Calculated properties

[r2SCAN] La3Ta2N5S2 (I4/mmm): heat of formation = -1.88 eV per atom
[HSE06 + SOC] tetragonal copper niobium oxide Cu3NbO4 (I-42m): intrinsic carrier density at 900 K = 7.6e+16 cm⁻³
[r2SCAN] monoclinic RbTaP2O8 (C2/m): spin-orbit-corrected cohesive energy E_coh = 5.82 eV per atom
[r2SCAN] SrCaF4 (R-3m), at 300 K: lattice component of thermal conductivity (κl) = 5.2 W m⁻¹ K⁻¹, κ_lat without phonon-isotope scattering = 5.2 W m⁻¹ K⁻¹, κL at 100 nm grain size = 4.0 W m⁻¹ K⁻¹, phonon thermal diffusivity Dph = 2.1 mm²/s, CV = 2.50 MJ/(m³ K), heat-capacity-weighted phonon–phonon linewidth in per cent of frequency = 3.3; vs observed: SrCaF4 (alloy, Fm-3m): thermal conductivity = 3.38 W/(m K) (295 K)